1. cubic SrSnO3 (space group Pm-3m), +2% uniaxial strain along [111]: DFT-PBE (remark: doubtful) calculated band gap 0.8 eV; vs experiment: SrSnO3 (Pnma): optical gap = 3.88 eV (298 K, direct allowed transition, undoped, UV-visible absorption)
2. TiCo (space group P6̄m2): DFT-r2SCAN density of states within about 0.2 eV of the Fermi level 1.285 states/eV per atom, mean Fermi velocity 2.342 10⁵ m/s
3. Mn₆AuAlC₂ (space group P4/mmm), on the lattice of Mn6CuAlC2: DFT-r2SCAN magnetic moment 1.9 μB per atom
4. CuRu (space group Pm-3m): DFT-PBE bulk modulus 215 GPa
5. ordered W₀.₅Mo₀.₅ (space group Imma), -2.4% uniaxial strain along [010]: DFT-PBEsol lattice constant a 3.162 Å, lattice constant b 4.340 Å, lattice constant c 8.973 Å, density 15.09 g/cm³, mean distance to the nearest neighbour 2.685 Å, shortest distance from W to its first shell of neighbours 2.685 Å
6. RbYS₂ (space group R3̄m): DFT-r2SCAN volume 27 Å³ per atom; vs experiment: volume = 26.95 Å³/atom (302 K, diffraction)
7. CaFe₂S₄ (space group I4₁/amd), at 9 GPa: DFT-PBEsol largest spin moment on one atom 0.983 μB
8. Na₂ThF₆ (space group P6̄2m): DFT-r2SCAN elastic constant C13 35.85 GPa, elastic constant C33 158.6 GPa, elastic constant C44 27.89 GPa, Poisson's ratio (Hill average) 0.315, longitudinal speed of sound in a polycrystal 4.100 km/s, transverse speed of sound in a polycrystal 2.131 km/s
9. Ca₃Cu₂O₄Cl₂ (space group I4/mmm), +1% biaxial strain in the (001) plane: DFT-PBE strain normal to the (001) plane -1.581 %
10. ordered CuCl₀.₂₅I₀.₇₅ (space group Cm), at 0.5 GPa: DFT-PBEsol lattice constant a 15.16 Å, lattice constant b 4.114 Å, lattice constant c 7.046 Å, density 5.703 g/cm³, mean distance to the nearest neighbour 2.443 Å
11. FeCl₂ (space group C2/m), +1% uniaxial strain along [010]: WC (remark: not the ground state; doubtful) density of states within about 0.4 eV of the Fermi level 0.916 states/eV per atom
12. Sc₄Ga₃N₇ (space group Cm), on the lattice of Sc4In3N7: DFT-r2SCAN calculated smallest direct gap 1.989 eV